DFT results

LuNi<sub>2</sub>B<sub>2</sub>C [I4/mmm] | DFT-PBEsol | a-axis length 3.431 angstrom | unit cell dimension c 10.47 angstrom | mass per unit volume 8.783 g/cc | average nearest-neighbor distance 1.834 angstrom | distance from lutetium to the closest atom in its first coordination shell 2.426 angstrom | maximum distance from Lu to its first-shell neighbors 2.426 angstrom [observed: a = 3.472 Å (298 K)]
AuAlPCl [R3m] | PBE+D3(BJ) | a-axis length 3.668 angstrom | unit cell dimension c 19.76 angstrom | mass per unit volume 6.281 g/cc | average nearest-neighbor distance 2.501 angstrom
TiCo2Al [P4/mmm] | DFT-PBEsol | a-axis length 4.059 angstrom | unit cell dimension c 2.898 angstrom | mass per unit volume 6.700 g/cc | average nearest-neighbor distance 2.494 angstrom | distance from titanium to the closest atom in its first coordination shell 2.494 angstrom | maximum distance from Ti to its first-shell neighbors 2.494 angstrom
hexagonal Br2 In1 P2 V1 [P-6m2] | PBE+D3(BJ) | a-axis length 3.670 angstrom | unit cell dimension c 11.75 angstrom | mass per unit volume 4.698 g/cc | average nearest-neighbor distance 2.604 angstrom
MnP-type WP [Pnma], +0.5% uniaxial strain along [100] | DFT-PBE | a-axis length 5.783 angstrom | cell parameter along the b axis 3.266 angstrom | unit cell dimension c 6.239 angstrom | mass per unit volume 12.11 g/cc | average nearest-neighbor distance 2.477 angstrom | distance from tungsten to the closest atom in its first coordination shell 2.477 angstrom [observed: WP (MnP-type orthorhombic, Pnma): a = 5.722, b = 3.243, c = 6.211 Å (300 K, Pnma setting, powder X-ray diffraction, on the paper's own axes); unstrained WP (MnP-type, Pnma): density 12.3 g/cm³]
ZrSnS<sub>2</sub>Se<sub>2</sub> [P3m1] | rev-vdW-DF2 | a-axis length 3.741 angstrom | unit cell dimension c 24.00 angstrom | mass per unit volume 4.934 g/cc | average nearest-neighbor distance 2.637 angstrom
TaWSSe3 [P3m1] | PBE+D3(BJ) | a-axis length 3.322 angstrom | unit cell dimension c 12.52 angstrom | mass per unit volume 8.799 g/cc | average nearest-neighbor distance 2.520 angstrom
alpha-SnS | rev-vdW-DF2 | a-axis length 11.39 angstrom | cell parameter along the b axis 4.041 angstrom | unit cell dimension c 4.313 angstrom | mass per unit volume 5.043 g/cc | average nearest-neighbor distance 2.655 angstrom [observed: a = 11.19, b = 3.98, c = 4.33 Å (295 K, synchrotron powder XRD, on the paper's own axes), density 5.08 g/cm³ (288 to 298 K)]
cubic perovskite KCuF<sub>3</sub> | DFT-PBEsol | a-axis length 4.008 angstrom | mass per unit volume 4.117 g/cc | average nearest-neighbor distance 2.170 angstrom
Li7Ni9Sb8 [Fm-3m] | DFT-PBE | a-axis length 11.56 angstrom
SnGe<sub>2</sub>Te<sub>3</sub> [Immm] | DFT-PBEsol | a-axis length 4.255 angstrom | cell parameter along the b axis 6.037 angstrom | unit cell dimension c 12.79 angstrom | mass per unit volume 6.538 g/cc | average nearest-neighbor distance 2.960 angstrom
P-AuBr, +2.4% biaxial strain in the (001) plane | PBE+D3(BJ) | a-axis length 4.306 angstrom | unit cell dimension c 11.96 angstrom | mass per unit volume 8.294 g/cc | average nearest-neighbor distance 2.472 angstrom | distance from bromine to the closest atom in its first coordination shell 2.472 angstrom | maximum distance from Br to its first-shell neighbors 2.472 angstrom [observed: unstrained AuBr (P42/ncm): a = 4.296, c = 12.146 Å (diffraction); unstrained AuBr (phase not stated): density 7.9 g/cm³]
LaNiBN [P4/nmm] | DFT-PBEsol | a-axis length 3.705 angstrom | unit cell dimension c 7.369 angstrom | mass per unit volume 7.303 g/cc | average nearest-neighbor distance 1.880 angstrom | distance from nickel to the closest atom in its first coordination shell 2.121 angstrom | maximum distance from Ni to its first-shell neighbors 2.121 angstrom [observed: a = 3.727 Å (tetragonal)]
CdHgAsCl [P3m1], at 0.5 GPa | DFT-PBE | a-axis length 4.506 angstrom | unit cell dimension c 7.045 angstrom | mass per unit volume 5.675 g/cc | average nearest-neighbor distance 2.630 angstrom
ScTlSe<sub>2</sub> [R-3m], -1.2% uniaxial strain along [0001] | DFT-PBEsol | a-axis length 3.916 angstrom | unit cell dimension c 22.48 angstrom | mass per unit volume 6.795 g/cc | average nearest-neighbor distance 2.830 angstrom | distance from thallium to the closest atom in its first coordination shell 3.195 angstrom | maximum distance from Tl to its first-shell neighbors 3.195 angstrom [observed: unstrained ScTlSe2 (R-3m): a = 3.937, c = 23.194 Å (powder)]
GeTaCSn [Pmm2] | DFT-PBE | a-axis length 3.325 angstrom | cell parameter along the b axis 3.755 angstrom | unit cell dimension c 6.405 angstrom | mass per unit volume 7.980 g/cc | average nearest-neighbor distance 2.255 angstrom
LaYSc<sub>2</sub>O<sub>6</sub> [Cm], +0.75% uniaxial strain along [100] | DFT-r2SCAN | a-axis length 13.57 angstrom | cell parameter along the b axis 3.481 angstrom | unit cell dimension c 6.401 angstrom | mass per unit volume 5.136 g/cc | average nearest-neighbor distance 2.108 angstrom | distance from yttrium to the closest atom in its first coordination shell 2.219 angstrom
TiWSn<sub>4</sub> [Fdd2] | DFT-PBEsol | a-axis length 5.543 angstrom | cell parameter along the b axis 9.555 angstrom | unit cell dimension c 18.86 angstrom | mass per unit volume 9.397 g/cc | average nearest-neighbor distance 2.810 angstrom | distance from tungsten to the closest atom in its first coordination shell 2.763 angstrom
Nb<sub>3</sub>TiO<sub>8</sub> [P2/m], +0.75% uniaxial strain along [001] | DFT-PBEsol | a-axis length 4.798 angstrom | cell parameter along the b axis 2.916 angstrom | unit cell dimension c 9.707 angstrom | mass per unit volume 5.559 g/cc | average nearest-neighbor distance 1.992 angstrom | distance from niobium to the closest atom in its first coordination shell 2.008 angstrom
InScO3 [C2/m], +3% biaxial strain in the (010) plane | DFT-PBE | a-axis length 12.46 angstrom | cell parameter along the b axis 3.195 angstrom | unit cell dimension c 7.109 angstrom | mass per unit volume 5.070 g/cc | average nearest-neighbor distance 2.103 angstrom | distance from scandium to the closest atom in its first coordination shell 2.051 angstrom
PbP [Fm-3m], at 4 GPa | DFT-PBEsol | a-axis length 5.617 angstrom | mass per unit volume 8.925 g/cc | average nearest-neighbor distance 2.809 angstrom | P-site bond length averaged over the 6 nearest neighbours 2.809 angstrom
In<sub>2</sub>AlAsSb<sub>2</sub> [P3m1], +1.6% biaxial strain in the (0001) plane | DFT-PBEsol | a-axis length 4.484 angstrom | unit cell dimension c 10.77 angstrom | mass per unit volume 5.092 g/cc | average nearest-neighbor distance 2.699 angstrom | distance from arsenic to the closest atom in its first coordination shell 2.651 angstrom | maximum distance from As to its first-shell neighbors 2.658 angstrom
BaHf2O5 [C2/m], +2.25% uniaxial strain along [010] | DFT-PBEsol | a-axis length 18.02 angstrom | cell parameter along the b axis 4.171 angstrom | unit cell dimension c 9.657 angstrom | mass per unit volume 8.069 g/cc | average nearest-neighbor distance 2.091 angstrom | distance from hafnium to the closest atom in its first coordination shell 1.918 angstrom
TaTe<sub>4</sub> [P4/mcc] | DFT-PBEsol | a-axis length 6.513 angstrom | unit cell dimension c 6.783 angstrom | mass per unit volume 7.979 g/cc | average nearest-neighbor distance 2.866 angstrom [observed: a = 6.515, c = 6.811 Å (X-ray diffraction)]